Computed values

chalcopyrite CuInTe$_2$ / WC / volume per atom: 30.3 Å^3/atom; vs experiment: volume = 29.33 Å³/atom (diffraction)
Pb$_2$GeSn [#166] / TM / volume per atom: 34.7 Å^3/atom
PdNi2Zn3 [P4/mmm] / PBEsol / density of states within about 0.4 eV of the Fermi energy: 0.356 states/eV per atom
MgAl2O4 spinel [Fd-3m], +0.8% uniaxial strain along [110] / r2SCAN / minimum optical phonon frequency ω$_{min}$ at the Γ point (imaginary modes negative): 268.2 1/cm / average κ$_L$ at 300 K: 36.56 W/mK / directionally averaged lattice thermal conductivity at 300 K without isotope scattering: 37.02 W/mK; vs experiment: unstrained MgAl2O4 (spinel, Fd-3m): thermal conductivity = 15.1 W/(m K) (ceramic)